Computed values

formula	space group	method	result	experiment
MnPd	Pm-3m	PBE	energy of formation -0.29 eV/atom	-
half-Heusler ZrCoSb	F-43m, cubic	r2SCAN+rVV10	lattice constant a 6.047 Å	a = 6.074 Å (300 K, powder XRD)